LDA gives MgSrCaFeO6 (F-43m) (remark: doubtful: the smearing may have much effect on the result) a magnetic moment of 0.4 μB per atom.
PBEsol predicts that Fe₅PtPdNi (#38) (+1% biaxial strain in the (001) plane) has a magnetic moment of 1.8 μB per atom.
PBEsol predicts that CoNi₄Al₅ (#156) (at 8 GPa) has a magnetic moment of 0.1 μB per atom.
PBEsol gives CaRuCoO₆ (#162) a magnetic moment of 0.2 μB per atom.
PBEsol gives NpRh₂Ge₂ (#139) (+0.5% biaxial strain in the (110) plane) a magnetic moment of 0.8 μB per atom.
r2SCAN gives TiMnAs (P-62m) (spins up-up-down) a magnetic moment of 0.2 μB per atom.
PBEsol predicts that FeCo5Ga2 (I4/mmm) (-1% uniaxial strain along [100]) has a magnetic moment of 1.1 μB per atom.
optB88-vdW gives RuIrCo (#156) (at 4 GPa) a magnetic moment of 0.4 μB per atom.
PBEsol gives LiLa₂FeO₆ (#148) (-0.75% uniaxial strain along [0001]) (remark: not the ground state) a magnetic moment of 0.3 μB per atom.
LDA gives Fe₅Si (#164) (-1% biaxial strain in the (0001) plane) a magnetic moment of 1.4 μB per atom.
LDA predicts that Hf₂TiV₂Se₁₀ (#164) has a magnetic moment of 0.1 μB per atom.
HSE06 predicts that V₂Pd₃Au₃ (#69) has a magnetic moment of 0.7 μB per atom.
TASK gives CrO (chromium(II) oxide) (#131) (-0.8% biaxial strain in the (001) plane) a magnetic moment of 0.0 μB per atom.
PBEsol gives TiV₂NbO₈ (#10) (at 7.5 GPa) a magnetic moment of 0.2 μB per atom.
r2SCAN predicts that CuFeO₂ (cuprous ferrite) (#194) (spins parallel) (remark: doubtful: it relaxed to a cell whose proportions differ from the given one's by over 8%) has a magnetic moment of 1.2 μB per atom. As measured, CuFeO2 (delafossite, rhombohedral, R-3m) has a saturation moment per atom of 1.25 μB (powder, in a saturating field, 8 K, pulsed-field magnetization).
PBEsol gives MnTiF₆ (manganese hexafluorotitanate) (#225) (-0.5% biaxial strain in the (111) plane) a magnetic moment of 0.6 μB per atom.
HSE06 predicts that Cr5Al2CN2 (R-3m) (on the lattice of Ti5Al2CN2) has a magnetic moment of 1.5 μB per atom.
TM predicts that Fe₆O (#162) has a magnetic moment of 2.4 μB per atom.
LDA predicts that NiFe2Se4 (C2/m) (-2.25% biaxial strain in the (001) plane) has a magnetic moment of 0.5 μB per atom.
PBEsol predicts that Mn₂CoIn (#216) (+2.4% biaxial strain in the (001) plane, other dimensions held) (remark: doubtful) has a magnetic moment of 0.4 μB per atom. As measured, unstrained Mn2CoIn (F-43m) has a saturation moment per atom of 0.475 μB (polycrystal, 5 K, SQUID).
PBEsol gives YTiF₆ (#225) (-0.5% biaxial strain in the (110) plane) a magnetic moment of 0.1 μB per atom.
LDA predicts that MnRhCoAl (#131) has a magnetic moment of 1.0 μB per atom.
PBEsol predicts that Mn2FeAs (F-43m) has a magnetic moment of 0.8 μB per atom.
PBEsol+SOC gives Ti₂Br₅Cl (#38) (on the lattice of Zr2Br5Cl) a magnetic moment of 0.1 μB per atom.